PtAuInSn (P3m1, no. 156); phonons alone in PBEsol, at 300 K; electron λ_mfp(300 K) 10.7 nm
KAgTe (P4/nmm); r2SCAN+rVV10; formation energy from the elements -0.73 eV/atom
TlF (Cmcm); r2SCAN+rVV10; density 9.04 g/cm³; energy above the convex hull of competing phases 22 meV per atom; atomization energy per atom 3.49 eV/atom [experiment: TlF (Pbcm): cohesive energy 582 kJ/mol (heats of formation); TlF (orthorhombic, Pbcm): density 8.36 g/cm³]
CuAlCl₄ (copper(I) tetrachloroaluminate) (I4̄, no. 82); DFT (r2SCAN); calculated lowest direct bandgap 3.25 eV [experiment: CuAlCl4 (P-42c): optical gap 4.3 eV (powder, diffuse reflectance edge)]
CsBrCl4 (I4/mcm); r2SCAN+rVV10; magnetization M 0.00 μB/atom
TlGaSe₂ (thallium gallium diselenide) (I4/mcm, no. 140); DFT (r2SCAN); average electron effective mass 0.38 m_e
Cs2ZrCl6 (Fm-3m); DFT (r2SCAN); ε_inf 2.80; wavenumber of the softest optical phonon 48 cm^-1; maximum phonon frequency ω_max at Γ (with NAC) 339 cm^-1; largest principal refractive index 1.67; largest principal value of Z*(Zr) 4.18 e
ZnInGaSe₄ (I4̄, no. 82); DFT (r2SCAN); static ε_r 10.2
SrAg₂Si₂ (I4/mmm, no. 139); DFT-PBEsol; logarithmically averaged phonon energy ħω_log 18.6 meV; λ⟨ω²⟩ 142 meV²
BaOsPF (P4/nmm, no. 129); PBEsol, at 300 K with vibrations; atomic volume at 300 K with phonon contributions (PBEsol) 19.29 Å^3/atom
LiNiPt₂Sn₂ (Cmmm, no. 65); DFT (r2SCAN); formation energy from the elements -0.43 eV/atom
LiScHf₂N₄ (I4̄m2, no. 119); DFT (r2SCAN); isochoric thermal pressure coefficient γ_V at 300 K from r²SCAN 6.73 MPa/K